Ca2ZnN2 [I4/mmm] / HSE06@PBE / computed direct gap Eg,dir 1.953 eV [observed: smallest direct gap 1.9 eV (crystalline Ca2ZnN2, powder)]
hexagonal La2O3 [P-3m1] / r2SCANh+D4 / computed direct gap Eg,dir 5.228 eV [observed: La2O3 (C-form, Ia-3): optical gap 5.6 eV (film, onset of strong absorption, UV absorption edge)]